Calculated properties

Within rev-vdW-DF2, Ti₂IrCu (P2₁/m) is found to have a computed bandgap energy of 0.00 eV.

GaAlAsSb (P3m1) ((0001) in-plane biaxial strain of -1%) was studied in optB88-vdW, where its computed bandgap energy equals 0.15 eV.

ferroelectric lithium niobate was studied in HSE06, where its computed bandgap energy equals 4.87 eV. As measured, it has a band gap of 3.88 eV (UV absorption edge).

magnesium silicon phosphide (P3m1) was studied in HSE06, where its computed bandgap energy equals 0.39 eV. Experimentally, MgSiP2 (chalcopyrite, I-42d) has a band gap of 2.34 eV (UV-vis-NIR transmittance).